{"compound": "As2GeZn", "space_group": "Pna21, orthorhombic", "method": "GGA-PBE", "volume [Å³/atom]": 23.5, "lab value": "As2GeZn (I-42d): volume 22.40 Å³/atom (diffraction)"}
{"compound": "InAlN2", "space_group": "P3m1", "method": "HSE06@PBE", "calculated band gap [eV]": 1.66, "lab value": "Al0.5In0.5N (alloy, wurtzite, P63mc): optical gap 2.56 eV (film, sputtered on sapphire, degenerate n-type 10^20-10^21 cm-3, Burstein-Moss shifted)"}
{"compound": "SSe7Sn4", "space_group": "P3m1, trigonal", "method": "optB88-vdW", "volume [Å³/atom]": 26.0}
{"compound": "BiKO6Zr2", "space_group": "I-42m, tetragonal", "method": "GGA-PBEsol", "remark": "doubtful", "hole mass (harmonic mean over directions) [m_e]": 1.507}
{"compound": "cubic NaO3Ta", "space_group": "Pm-3m, cubic", "method": "r²SCAN+D3(BJ)-ATM+SOC", "volume [Å³/atom]": 12.2, "lab value": "volume 12.15 Å³/atom (diffraction)"}
{"compound": "Au8BiIn3", "space_group": "P-6m2, hexagonal", "method": "MACE-MPA-0 (machine-learned potential)", "volume [Å³/atom]": 20.5}
{"compound": "C2HfN3Zr4", "space_group": "Cm, monoclinic", "system": "under biaxial strain of -1.6% in the (001) plane", "method": "GGA-PBE", "volume [Å³/atom]": 12.1}
{"compound": "PVO4", "space_group": "Cmmm", "system": "-1.2% biaxial strain in the (001) plane", "method": "PET-OMat-S (machine-learned potential)", "energy relative to the unstrained cell [meV/atom]": 3.319, "mean in-plane stress, positive in tension [GPa]": -5.006}
{"compound": "MoSTe3W", "space_group": "P3m1, trigonal", "system": "ε = +2% along [11-20], all other strain components zero", "method": "LDA", "remark": "doubtful: the gap is so narrow that the bands may be inverted", "hole mass (harmonic mean over directions) [m_e]": 0.990}
{"compound": "InGaSTe", "space_group": "Fmmm", "system": "at 3 GPa", "method": "PET-OMat-S (machine-learned potential)", "volume [Å³/atom]": 25.4}
{"compound": "Hg2SeS", "space_group": "P-4m2", "system": "-1.2% biaxial strain in the (100) plane", "method": "LDA", "volume [Å³/atom]": 26.2}
{"compound": "Mn2PtPd3Ni6", "space_group": "Pmm2", "method": "MACE-MPA-0 (machine-learned potential)", "remark": "without LO-TO splitting", "highest zone-center phonon [cm-1]": 241}
{"compound": "Zr2Ta5C7", "space_group": "C2/m", "method": "GGA-PBEsol", "calculated band gap [eV]": 0.00}
{"compound": "CuNiTi2", "space_group": "P21/m, monoclinic", "system": "+0.75% strain applied along the [001] axis", "method": "r²SCAN", "density of states within about 0.2 eV of the Fermi level [states/eV per atom]": 0.623}
{"compound": "Fe2HfMgPt2", "space_group": "Imm2, orthorhombic", "system": "under biaxial strain of +2% in the (001) plane", "method": "MACE-MPA-0 (machine-learned potential)", "energy relative to the unstrained cell [meV/atom]": 9.092, "mean in-plane stress, positive in tension [GPa]": 4.461}
{"compound": "ClHg2P", "space_group": "R3m, rhombohedral", "method": "GGA-PBEsol", "lattice constant a [Å]": 4.276, "lattice constant c [Å]": 21.11, "density [g/cm³]": 6.971, "mean distance to the nearest neighbour [Å]": 2.532}